DFT results

HSE03 run on TaPt2 intermetallic, thin (001)-oriented layer, thickness ≈ 8 Å, indexed as {11-20} in the underlying hexagonal cell (remark: doubtful: this k-mesh is coarse for a metal) finished: work function φ = 3.97 eV
HSEsol run on ScCu5Ga6Si (scandium copper gallium silicide) (space group Cm), two dopants in close proximity (remark: doubtful: it includes the strain energy of another functional's geometry) finished: pair interaction energy (negative = attractive) = 0.101 eV
BEEF-vdW run on NiCu6Zn intermetallic (space group P4/mmm), neutral H in an interstitial position (H_i), 32-site supercell, all Δμ = 0 relative to the elemental phases (remark: doubtful: it includes the strain energy of another functional's geometry) finished: defect formation energy = 0.70 eV
SG4 run on CaPt6B2 (calcium platinum boride) (space group P6/mmm), (10-11) surface, 14.4 Å thick film finished: DOS near E_F (about ±0.2 eV) = 0.396 states/eV per atom
CHGNet 0.3.0 (machine-learned potential) run on KRbMnF5 (potassium rubidium manganese fluoride) (space group Pmmm) finished: volume per atom = 19.3 Å3/atom
TM run on La2Co2Si (lanthanum cobalt silicide) (space group R-3m), neutral La self-interstitial (La_i), 35-site supercell, all Δμ = 0 relative to the elemental phases (remark: doubtful: it includes the strain energy of another functional's geometry) finished: defect formation energy = 0.99 eV
PBEsol run on FeCo5Ga6 intermetallic (space group Immm) finished: incompressibility = 203 GPa
r2SCAN run on GeSi2O6 (space group C2/c) finished: enthalpy of formation = -2.58 eV atom⁻¹
vdW-DF run on cinnabar-type HgSe (space group P3221), Ge substituting for Se, 1 in 12 (remark: doubtful: it includes the strain energy of another functional's geometry) finished: substitutional energy = 1.72 eV
optB88-vdW run on Sc2Pd8Zn2In3Ga (space group Immm) (remark: doubtful: it includes the strain energy of another functional's geometry) finished: formation energy referenced to the Immm phases of ScPd4ZnGa2 and ScPd4ZnIn2 = 5.130 meV per atom
HSE06 run on (100) InAl4As3Sb2 surface (space group C2), 18.8 Å thick film finished: computed energy gap = 1.17 eV
PET-MAD-S 1.6+D3(BJ) (machine-learned potential) run on Rb2KNaPb4Sb4 (space group Cm) finished: VRH shear modulus G = 13.57 GPa, polycrystalline Young's modulus (Hill) = 33.96 GPa, largest normal-mode wavenumber at the simulation cell's Brillouin-zone center = 158.3 1/cm, formation energy referenced to the P3m1 phases of RbKPb2Sb2 and RbNaPb2Sb2 = 4.501 meV per atom, polycrystalline Poisson's ratio ν (Hill average) = 0.252, polycrystalline longitudinal sound velocity = 2.651 km s⁻¹
EV93 run on AsSeCl (space group C2/m), two-dimensional crystal, layer count 3 finished: m_e* = 0.62 m_e
r2SCAN+SOC run on BaMg2P2 (space group I4/mmm), neutral Ba vacancy, 45-atom cell, from the pure elements finished: defect formation energy = 5.07 eV
r2SCANh run on NiO (space group Fm-3m), C substituting for O, 1 in 16 (remark: not the ground state) finished: computed width of the largest electronic gap close to E_F = 1.067 eV, total magnetization of the cell = 28 Bohr magnetons, maximum site-projected spin moment = 1.733 Bohr magnetons; vs experimental value: undoped NiO (rocksalt, Fm-3m): band gap = 3.8 eV (reflectance)
PBEsol run on Cu3Au-type MnPt3, substitutional Al impurity at the Mn site (Al_Mn), 1-in-8 replacement finished: DOS near E_F (about ±0.4 eV) = 0.768 states/eV per atom, spin polarisation near the Fermi level = 31.17 %, total magnetization of the cell = 28.86 Bohr magnetons, maximum site-projected spin moment = 3.670 Bohr magnetons
SevenNet-0 (machine-learned potential) run on Mg5Pd4In4 (space group I4/m) finished: lowest ω_opt(Γ) (< 0 if imaginary) = 31.41 1/cm
r2SCAN run on (001) scheelite-type calcium molybdate surface, 5.7 Å thick film finished: EA = 3.63 eV
PBEsol run on Ta7Ir6 intermetallic (space group R-3m), (10-11) surface, 8.9 Å thick film finished: work function φ = 4.62 eV
r2SCAN run on AuAg5 intermetallic (space group P4/mmm), (110) surface, 8.2 Å thick film finished: work function φ = 4.25 eV
r2SCAN run on Nb6NiCu intermetallic (space group I4/mmm) finished: DOS near E_F (about ±0.2 eV) = 1.001 states/eV per atom
r2SCAN+rVV10 run on Ga2AlPAs2 (space group P3m1), neutral As vacancy (site 3 of 4), 48-atom cell (remark: doubtful: the moment doesn't fit the electron count, so bands are partly filled on this k-mesh) finished: computed E_LUMO − E_HOMO = 0.000 eV
HSE06 run on Pd4Te (space group P-421c), (110) surface, 3.8 Å film finished: work function φ = 4.92 eV
rVV10 run on BiSeCl (bismuth selenochloride) (space group P2_1/m) finished: volume per atom = 30.3 Å3/atom